formula  space group  system  method  binding energy of the lowest direct exciton [eV]  energy of the lowest bright exciton [eV]  refractive index at 589 nm with excitons  measured
P  R-3m  ε = +2.4% along [0001], all other strain components zero  HSE06+BSE  0.873  3.575  2.322  P (Cmce): exciton binding 0.0097 eV (at 12 K, by infrared magneto-reflection, on a single crystal); unstrained P (yellow, I-43m): refractive index 2.1442 (at 589 nm, 298 K)